DFT results

HISS run on SrMgS2O8 (space group R-3), +3% (0001) biaxial strain, out-of-plane dimension fixed (remark: without LO-TO splitting) finished: top zone-centre optical mode = 1235 cm⁻¹
DFT (PBEsol) run on carbon dioxide (space group Ibam) (remark: without LO-TO splitting) finished: top zone-centre optical mode = 1272 cm⁻¹ [experiment: CO2 (alpha-CO2 (cubic), Pa-3): highest zone-centre phonon = 2344 cm⁻¹ (film, 65 K, infrared transmission spectroscopy)]
DFT (PBEsol) run on zinc metastannate (space group C2/m) (remark: without LO-TO splitting) finished: top zone-centre optical mode = 664 cm⁻¹
DFT (r2SCAN) run on MgYIr4 (space group F-43m) (remark: without LO-TO splitting) finished: top zone-centre optical mode = 244 cm⁻¹
SevenNet-0+D3(BJ) (machine-learned potential) run on Th3S3H3IBr2 (space group Cm) (remark: doubtful: it relaxed to a cell whose proportions differ from the given one's by over 8%; without LO-TO splitting) finished: top zone-centre optical mode = 1182 cm⁻¹
PET-MAD-S 1.6+D3(BJ) (machine-learned potential) run on LiNbRhGa (space group F-43m) (remark: without LO-TO splitting) finished: top zone-centre optical mode = 406 cm⁻¹
DFT (PBEsol) run on KNaAsH (space group P3m1), with the lattice vectors of KNaPH (remark: without LO-TO splitting) finished: top zone-centre optical mode = 1857 cm⁻¹
DFT (r2SCAN) run on SrCa3S4 (space group P4/mmm), +0.75% uniaxial strain along [110] (remark: without LO-TO splitting) finished: top zone-centre optical mode = 293 cm⁻¹